DD-r2SCANH predicts that BeB2O4 [Pna21] has an Eg^dir − Eg (DD-r2SCANH) of 0.11 eV.
r2SCAN gives epsilon-FeSi-type NiSi an incompressibility of 204 GPa. When NiSi (P213) is measured, the bulk modulus is 161 GPa (powder, diamond anvil cell XRD at room temperature).
r2SCAN predicts that T2-Al₂C₂Mg has an E_f of -0.19 eV atom⁻¹.
r2SCAN+rVV10 gives Be₃Se₂Te [Imm2] (temperature: 300) a largest principal value of the r2SCAN BTE lattice thermal conductivity tensor at 300 K of 58.50 W/(m K), an isotope-pure κph at T = 300 K, averaged over directions (BTE, r2SCAN) of 80.08 W/(m K), a four-phonon scattering fraction for heat-carrying modes at 300 K from the Boltzmann transport equation with r2SCAN of 6.1 %, a phonon mean free path at 50% cumulative lattice thermal conductivity at 300 K (BTE, r2SCAN) of 136.6 nm, a lattice thermal conductivity along the a axis at 300 K from the Boltzmann transport equation with r2SCAN of 58.50 W/(m K) and a lattice thermal conductivity along the b axis at 300 K (BTE, r2SCAN) of 40.25 W/(m K).